{"formula": "PbLaAgSeTe2", "sg": "Cmcm, No. 63", "xc": "PBEsol", "computed band gap [eV]": 0.94}
{"formula": "TiPtSi", "sg": "P-62m", "xc": "r2SCAN", "volume [Å³/atom]": 14.8}
{"formula": "Pt3TeSSe4", "sg": "P3m1", "xc": "rVV10", "energy of formation [eV/atom]": -0.35}
{"formula": "ordered In0.2Ga0.8P0.4As0.6", "sg": "R3m, No. 160", "case": "at 3 GPa", "xc": "HSE06", "lattice constant a [Å]": 3.967, "lattice constant c [Å]": 48.69, "density [g/cm³]": 5.108, "mean distance to the nearest neighbour [Å]": 2.394, "shortest distance from P to its first shell of neighbours [Å]": 2.332, "longest distance from P to its first shell of neighbours [Å]": 2.475}
{"formula": "geikielite (MgTiO3)", "sg": "R-3", "case": "-3.6% uniaxial strain along [1-100]", "xc": "CHGNet 0.3.0 (machine-learned potential)", "energy relative to the unstrained cell [meV/atom]": 8.010, "uniaxial stress, positive in tension [GPa]": -6.827}
{"formula": "ordered Hf0.5Zr1.5Ge0.5Si0.5", "sg": "C2, No. 5", "xc": "SG4", "computed band gap [eV]": 0.00}
{"formula": "zinc-blende MnTe", "case": "on the lattice of MgTe", "xc": "optB88-vdW", "remark": "without LO-TO splitting", "top optical phonon [cm-1]": 159, "expt.": "MnTe (F-43m): highest zone-centre phonon 190 cm⁻¹ (film, 17 K, Raman scattering)"}
{"formula": "Nb2Pt", "sg": "I4/mcm, No. 140", "case": "at 3 GPa", "xc": "PBEsol", "lowest optical phonon at the zone centre (negative if imaginary) [cm⁻¹]": 88.66}
{"formula": "Cs3In2I5", "sg": "C2/m, No. 12", "xc": "LDA", "energy of formation [eV/atom]": -1.39}
{"formula": "Zr3MoIn2C2", "sg": "P3m1, No. 156", "xc": "PET-MAD-S 1.6 (machine-learned potential)", "elastic constant C44 [GPa]": 78.11, "Poisson's ratio (Hill average)": 0.235, "longitudinal speed of sound in a polycrystal [km/s]": 5.462, "transverse speed of sound in a polycrystal [km/s]": 3.215, "elastic Debye temperature [K]": 409.7}
{"formula": "ordered Sn2Se0.5S2.5", "sg": "Pm, No. 6", "xc": "HSE06", "computed band gap [eV]": 0.00}
{"formula": "ordered Rb2S0.5Se0.5", "sg": "P4/mmm, No. 123", "xc": "r²SCAN+D4", "static permittivity": 5.7}
{"formula": "YGa2", "sg": "P63/mmc", "case": "on the lattice of CaGa2", "xc": "HSE06", "computed band gap [eV]": 0.00, "expt.": "unstrained YGa2 (C32, P6/mmm): band gap 0 eV (a metal, no gap)"}
{"formula": "CoNi2Ga", "sg": "P4/mmm, No. 123", "xc": "HSE06", "net moment [μB/atom]": 0.71}
{"formula": "KSbTe2", "sg": "R3m, No. 160", "xc": "r2SCAN", "hole mass (harmonic mean over directions) [m_e]": 0.817}
{"formula": "Po3SeS5", "sg": "P1, No. 1", "xc": "HSE06+D3(BJ)", "computed band gap [eV]": 1.40}
{"formula": "LaBiCu2O2Te2", "sg": "P4mm, No. 99", "xc": "PBEsol", "lowest optical phonon at the zone centre (negative if imaginary) [cm⁻¹]": 37.57}
{"formula": "CoAl4", "sg": "I4/mmm, No. 139", "xc": "PBEsol", "elastic constant C33 [GPa]": 150.2, "elastic constant C44 [GPa]": 50.60, "Poisson's ratio (Hill average)": 0.291, "longitudinal speed of sound in a polycrystal [km/s]": 6.755, "transverse speed of sound in a polycrystal [km/s]": 3.664, "elastic Debye temperature [K]": 501.9}
{"formula": "Cr3Si", "sg": "Fm-3m, No. 225", "case": "on the lattice of Co3Si", "xc": "r²SCAN+rVV10", "remark": "doubtful", "density of states within about 0.2 eV of the Fermi level [states/eV per atom]": 0.383, "mean Fermi velocity [10⁵ m/s]": 3.461, "spin polarisation near the Fermi level [%]": -86.51, "largest spin moment on one atom [μB]": 1.684}
{"formula": "VWIrCu", "sg": "Pmmm", "xc": "LDA", "volume [Å³/atom]": 13.2}
{"formula": "D019 WIr3", "xc": "optB86b-vdW", "volume [Å³/atom]": 14.6, "expt.": "volume 14.35 Å³/atom (diffraction)"}
{"formula": "Cd2HgZnTe4", "sg": "Pm", "xc": "BEEF-vdW", "energy of formation [eV/atom]": -0.34}
{"formula": "2H-TaS2", "case": "+3% uniaxial strain along [11-20], other dimensions held", "xc": "BEEF-vdW", "density of states within about 0.2 eV of the Fermi level [states/eV per atom]": 0.846, "energy relative to the unstrained cell [meV/atom]": 9.746, "uniaxial stress, positive in tension [GPa]": 4.889}
{"formula": "Au4CuIn", "sg": "C2/m, No. 12", "xc": "r2SCAN", "density [g/cm³]": 15.55, "mean distance to the nearest neighbour [Å]": 2.824, "lattice constant a [Å]": 4.887, "lattice constant b [Å]": 9.081, "lattice constant c [Å]": 4.828, "β of the conventional cell [°]": 105.6}
{"formula": "In3GaSe3S", "sg": "Cm", "xc": "LDA", "mean electron mass [m_e]": 0.08}
{"formula": "MoRu3Al2", "sg": "P4/mmm, No. 123", "xc": "r²SCAN+SOC", "volume [Å³/atom]": 13.8}
{"formula": "Ti2ZrVGe2", "sg": "P-4m2", "case": "-1% biaxial strain in the (001) plane", "xc": "PBEsol", "lowest optical phonon at the zone centre (negative if imaginary) [cm⁻¹]": 110.7}
{"formula": "Sr2PtZnN", "sg": "P4/mmm, No. 123", "xc": "r2SCAN", "density of states within about 0.2 eV of the Fermi level [states/eV per atom]": 0.618, "Drude plasma energy (mean over directions) [eV]": 5.198, "Drude plasma energy (in the basal plane) [eV]": 4.070, "Drude plasma energy (along c) [eV]": 6.923, "resistivity times mean free path, ρλ (mean over directions) [10⁻¹⁶ Ω m²]": 12.08, "resistivity times mean free path, ρλ (in the basal plane) [10⁻¹⁶ Ω m²]": 19.79}
{"formula": "LaScCu2", "sg": "Fm-3m", "xc": "PBEsol+SOC", "density of states within about 0.2 eV of the Fermi level [states/eV per atom]": 0.932}
{"formula": "Ag2P2O7", "sg": "C2/m, No. 12", "xc": "rVV10", "remark": "doubtful: it includes the strain energy of another functional's geometry", "energy of formation [eV/atom]": -1.52}
{"formula": "Li2HfCl6", "sg": "R-3, No. 148", "case": "-1% uniaxial strain along [11-20]", "xc": "r²SCAN+D3(BJ)", "remark": "without LO-TO splitting", "top optical phonon [cm-1]": 335}
{"formula": "In2H2O2SeS", "sg": "Pm, No. 6", "xc": "r²SCAN+D3(BJ)-ATM", "mean electronic relative permittivity": 4.676, "long-wavelength refractive index (mean over directions)": 2.162}